monoclinic Eu3Ga2 (space group C2/c, no. 15); r2SCAN; cell volume per atom: 28.5 Å³ per atom; vs measured: volume = 30.24 Å³/atom (diffraction)
cubic Hf6SnSb (space group Pm-3, no. 200); r2SCAN; cell volume per atom: 21.5 Å³ per atom
tetragonal MgPt2Cu (space group P4/mmm, no. 123); r2SCAN; cell volume per atom: 14.3 Å³ per atom
tetragonal Nb2Pt9Zn (space group P4/mmm, no. 123); r2SCAN; cell volume per atom: 15.4 Å³ per atom
orthorhombic Y2PtGe3 (space group Fmmm, no. 69); r2SCAN; cell volume per atom: 20.7 Å³ per atom
orthorhombic Li2NiCl4 (space group Cmmm, no. 65); r²SCAN+U; cell volume per atom: 18.7 Å³ per atom
orthorhombic Cr2SiO6 (space group Pnnm, no. 58); r²SCAN+U; cell volume per atom: 9.5 Å³ per atom
tetragonal Er2Cu2In (space group P4/mbm, no. 127); r2SCAN; cell volume per atom: 20.3 Å³ per atom
rhombohedral YCuAu4Ga2 (space group R-3m, no. 166); r2SCAN; cell volume per atom: 18.1 Å³ per atom
monoclinic Sr3Mg2Sn4 (space group C2/m, no. 12); r2SCAN; cell volume per atom: 30.8 Å³ per atom
orthorhombic Na2Pb2InBr7 (space group Imm2, no. 44); r²SCAN+rVV10; cell volume per atom: 34.6 Å³ per atom
tetragonal ScMnCoC2 (space group I-4m2, no. 119); r2SCAN; cell volume per atom: 10.3 Å³ per atom
triclinic C15H10ClFO3S (space group P-1, no. 2); r²SCAN+rVV10; cell volume per atom: 10.4 Å³ per atom
monoclinic AcRh(AsO4)2 (space group C2/m, no. 12); r2SCAN; cell volume per atom: 13.8 Å³ per atom
monoclinic SrNdAgS3 (space group C2/m, no. 12); r2SCAN; cell volume per atom: 24.5 Å³ per atom
orthorhombic NaY2AgS4 (space group Imma, no. 74); r2SCAN; cell volume per atom: 22.1 Å³ per atom
orthorhombic Y3Pt2Au (space group Cmmm, no. 65); r2SCAN; cell volume per atom: 21.7 Å³ per atom
triclinic Pd2Ag13 (space group P-1, no. 2); r2SCAN; cell volume per atom: 16.9 Å³ per atom
orthorhombic RbPbCuF6 (space group Imma, no. 74); r²SCAN+U; cell volume per atom: 16.6 Å³ per atom
monoclinic Na2UO3(IO3)4 (space group C2, no. 5); r2SCAN; cell volume per atom: 16.4 Å³ per atom
monoclinic K2SrP2O7 (space group P2_1/c, no. 14); r2SCAN; cell volume per atom: 15.4 Å³ per atom; vs measured: volume = 15.45 Å³/atom (diffraction)
monoclinic Rb2Ag2ZrSe2S2 (space group C2, no. 5); r²SCAN+rVV10; cell volume per atom: 28.2 Å³ per atom
rhombohedral Sc3Rh4Ga (space group R-3m, no. 166); r2SCAN; cell volume per atom: 15.7 Å³ per atom
MgAu4Zn3 (space group P4/mmm); r2SCAN; cell volume per atom: 16.0 Å³ per atom
orthorhombic Hf(O2)(SO4) (space group Pnma, no. 62); r2SCAN; cell volume per atom: 13.6 Å³ per atom
tetragonal La5AgZn4 (space group P4/mmm, no. 123); r2SCAN; cell volume per atom: 26.7 Å³ per atom
monoclinic Sr2PdGaN (space group P2_1/m, no. 11); r2SCAN; cell volume per atom: 23.0 Å³ per atom
LiSr2Si3 (space group Fddd); r2SCAN; cell volume per atom: 24.0 Å³ per atom
hexagonal ScMn6Si6 (space group P6/mmm, no. 191); r2SCAN; cell volume per atom: 13.0 Å³ per atom
monoclinic Zr5Ir2 (space group C2/c, no. 15); r2SCAN; cell volume per atom: 21.6 Å³ per atom
orthorhombic RbI3 (space group Pnma, no. 62); r²SCAN+rVV10; cell volume per atom: 42.8 Å³ per atom
orthorhombic Pt2ZrGa (space group Cmcm, no. 63); r2SCAN; cell volume per atom: 16.7 Å³ per atom